Simulation summary

## monoclinic Ga$_{2}$O$_{3}$ (100), film thickness 17.9 Å
DFT-PBEsol results
VBM depth below vacuum: 7.1 eV

## Ga$_{2}$NAs (11$\bar{2}$0) in P3m1, film thickness 7.3 Å
DFT-PBE results
VBM depth below vacuum: 5.0 eV

## ordered Cd$_{0.5}$Zn$_{0.5}$S (11$\bar{2}$0) in P3m1, film thickness 6.0 Å
AM05 results
VBM depth below vacuum: 6.1 eV

## ordered Mg$_{0.25}$Zn$_{0.75}$O (11$\bar{2}$0) in P3m1, film thickness 6.5 Å
DFT-PBEsol results
VBM depth below vacuum: 5.9 eV

## PbBr$_{2}$ in P$\bar{3}$m1, isolated sheet, number of layers: 2
DFT-PBE results
VBM depth below vacuum: 6.9 eV

## Bi2Sb2SeS3Te2 in Pm, sheet, 1 layer
PBE+D3(BJ) results
remark: doubtful
VBM depth below vacuum: 5.7 eV

## ordered PbPtS$_{1.5}$Se$_{2.5}$, isolated sheet
DFT-PBE results
remark: doubtful
VBM depth below vacuum: 5.7 eV

## Ga6Te2Se3S, sheet
rSCAN results
VBM depth below vacuum: 6.0 eV

## CsGaS2-mC16 in C2/c, (001) surface, 8.3 Å film
HSE06@PBE results
VBM depth below vacuum: 6.0 eV

## CeO$_{2}$ (100) in I4$_{1}$/amd, film thickness 4.2 Å
revPBE+D3(BJ) results
VBM depth below vacuum: 5.2 eV
measured: CeO2 (Fm-3m): ionisation energy 8.1 eV (film, (100) face, photoelectron spectroscopy)

## Ga$_{3}$P$_{2}$As (100) in I$\bar{4}$m2, film thickness 7.8 Å
DFT-PBE results
VBM depth below vacuum: 5.1 eV

## GeAsSe in Pnna, isolated sheet, number of layers: 2
HSE06@PBE results
VBM depth below vacuum: 6.1 eV

## 3R-MoSSe, isolated sheet, thickness 1 layer
PBE+D3(BJ) results
remark: doubtful
VBM depth below vacuum: 6.0 eV

## ordered AlSe$_{0.5}$S$_{0.5}$, isolated sheet
PBE+D3(BJ) results
VBM depth below vacuum: 5.9 eV

## SnBeS$_{2}$ in Cm, isolated sheet, thickness 1 layer
r²SCAN+D3(BJ) results
remark: doubtful
VBM depth below vacuum: 6.1 eV

## alpha-CsCl in Pm-3m, (110) surface, 11.5 Å film
HSE06@PBE results
VBM depth below vacuum: 6.4 eV
measured: CsCl (Pm-3m): ionisation energy 7.71 eV (photoelectric threshold)

## Sr$_{3}$CrN$_{3}$ (0001) in P6$_{3}$/m, film thickness 5.2 Å
DFT-PBE results
remark: doubtful
VBM depth below vacuum: 2.3 eV

## Sb$_{2}$Se$_{3}$ in Pnma, isolated sheet, thickness 1 layer
r²SCAN+rVV10 results
VBM depth below vacuum: 5.3 eV
measured: Sb2Se3 (orthorhombic, Pbnm setting, Pnma): ionisation energy 5.13 eV ((100) face, XPS valence band edge and secondary electron cut-off)

## ordered In$_{0.5}$Ga$_{0.5}$Se$_{0.5}$Te$_{0.5}$ in Cm, isolated sheet, number of layers: 2
PBE+D3(BJ) results
VBM depth below vacuum: 5.2 eV

## In$_{3}$Se$_{2}$S in Cm, isolated sheet, thickness 1 layer
PBE+D3(BJ) results
VBM depth below vacuum: 6.1 eV

## FePSe3 in R-3, sheet, 2 layers
PBE+D3(BJ) results
remark: doubtful
VBM depth below vacuum: 4.8 eV

## NiGa2S4 in P-3m1, sheet, 2 layers
r²SCAN+D3(BJ) results
remark: not the ground state
VBM depth below vacuum: 4.8 eV

## GeSiN$_{2}$O (010) in Cm, film thickness 7.5 Å
PBE+D3 results
VBM depth below vacuum: 6.4 eV

## rock-salt SrS in Fm-3m, (001) surface, 17.7 Å film
DFT-r2SCAN results
VBM depth below vacuum: 4.7 eV